RuCu3 in Pmmm, #47, same cell size and shape as RuIr3
functional: rSCAN
average DOS within approximately ±0.2 eV of the Fermi level: 0.902 states/eV per atom
mean carrier speed at the Fermi energy: 3.244 10⁵ m/s

Rb2AuAgS2 in C2/m
functional: PBEsol
volume per atom: 33.1 Å3/atom

MgHgGe2As4 in I-4, #82, +1.2% uniaxial deformation along [001]
functional: r2SCAN
remark: without LO-TO splitting
maximum zone-center phonon frequency (no LO-TO splitting): 295 cm⁻¹

In2Au4PBi in I4/mmm, #139
functional: PBEsol
remark: doubtful
average DOS within approximately ±0.2 eV of the Fermi level: 0.494 states/eV per atom

Cs2SrSn2Se2S2 in C2/m
functional: PBEsol
volume per atom: 32.4 Å3/atom

HgMg3Te4 in Amm2, #38
functional: r2SCAN
calculated direct band gap: 1.297 eV

AgCdHgGaTe4 in I-4
functional: r2SCAN
ΔHf: -0.36 eV atom⁻¹

Sb8Te5S7 in Pm, #6
functional: r²SCAN+D3(BJ)
electron effective mass: 0.28 m0

AuAlF6 in R-3
functional: PBEsol+SOC
remark: doubtful: a missing or small moment may come from starting with too little spin, or none
calculated band gap Eg: 0.00 eV

BaMnGe in P4/nmm, at 4 GPa
functional: WC
volume per atom: 21.6 Å3/atom
experiment: BaMnGe (P4/nmm) at ambient pressure: volume 26.73 Å³/atom (diffraction)

BeHg3Se2Te2 in Cmm2
functional: GAM
volume per atom: 31.8 Å3/atom

1T-SiTe2
functional: r2SCAN
e-ph resistivity at 300 K (I ∥ ab): 70.22 uOhm cm
ρc (phonon-limited, 300 K): 1084 uOhm cm
λe-ph: 0.985
conduction-electron mean free path at 300 K: 2.541 nm

TiSe2 in P42/mnm, #136
functional: HSE06
remark: without LO-TO splitting
maximum zone-center phonon frequency (no LO-TO splitting): 332 cm⁻¹

LiRuF6 in P312
functional: CHGNet 0.3.0 (machine-learned potential)
volume per atom: 12.9 Å3/atom

TiRu2RhAl2 in Cmmm, #65, +2.4% [010] uniaxial strain, lateral dimensions fixed
functional: r²SCAN+SOC
average DOS within approximately ±0.2 eV of the Fermi level: 0.364 states/eV per atom
elastic strain energy: 8.720 meV atom⁻¹
uniaxial normal stress (compression negative): 8.420 GPa

KInO2 in P63/mmc, #194
functional: r²SCAN+D4
remark: without LO-TO splitting
maximum zone-center phonon frequency (no LO-TO splitting): 519 cm⁻¹

ZrTi2CuIn2 in I4/mmm
functional: HISS
calculated band gap Eg: 0.00 eV

Y4CuIr3 in Im-3m, #229
functional: PBEsol
density: 10.60 g/cm^3
mean NN distance: 2.937 angstrom
unit-cell parameter a: 6.783 angstrom
average distance d_avg from Ir to the 8 nearest atoms: 2.937 angstrom
average distance d_avg from Cu to the 8 nearest atoms: 2.937 angstrom

Ta3Zr3CN2 in P3m1, #156
functional: r²SCAN-L
ΔHf: -0.96 eV atom⁻¹

MgBeZn2Te4 in R3m, -2.4% biaxial strain in the (10-10) plane
functional: HSE06
remark: without LO-TO splitting
maximum zone-center phonon frequency (no LO-TO splitting): 493 cm⁻¹

InGa3N3As in Cm, #8, +3% (010) biaxial strain, out-of-plane dimension fixed
functional: r2SCAN
calculated band gap Eg: 0.00 eV

Pb4SSe2Te in R3m, #160, pressure: 4 GPa
functional: GFN1-xTB (tight binding)
lowest zone-centre optic mode frequency (negative when imaginary): 35.79 cm⁻¹

Ba2FeO3 in Immm, #71
functional: optB86b-vdW
remark: doubtful: it includes the strain energy of another functional's geometry
ΔHf: -2.35 eV atom⁻¹

HfSSe in P3m1, #156, -2% isotropic strain within the (0001) plane
functional: r²SCAN+D3(BJ)
elastic strain energy: 10.04 meV atom⁻¹
direction-averaged in-plane stress σip (positive for tension): -3.503 GPa

MnRh2Al3 in P4/mmm, +1.5% biaxial strain in the (001) plane
functional: r2SCAN
calculated band gap Eg: 0.00 eV

AlBN2 in R3m, #160, pressure: 4.5 GPa
functional: r2SCAN
relative volume change: -1.669 %

Cu3Au-type Pt3Sn
functional: rMS-RPBEl
volume per atom: 16.1 Å3/atom
experiment: volume 16.00 Å³/atom (diffraction)

K6O2Se in P-31m, #162
functional: HSE06
lowest zone-centre optic mode frequency (negative when imaginary): 34.94 cm⁻¹

PtAlO2 in R-3m, #166
functional: SevenNet-0 (machine-learned potential)
remark: without LO-TO splitting
maximum zone-center phonon frequency (no LO-TO splitting): 706 cm⁻¹

YSc5N4 in C2/m, #12
functional: r²SCAN+rVV10
volume per atom: 14.8 Å3/atom

BaSr5SSe3Te2 in Cm, #8
functional: r2SCAN
average high-frequency dielectric constant: 4.896
directionally averaged long-wavelength refractive index: 2.213

Sc2PN in P4/mmm, #123, pressure: 1.5 GPa
functional: HSE12
calculated band gap Eg: 0.00 eV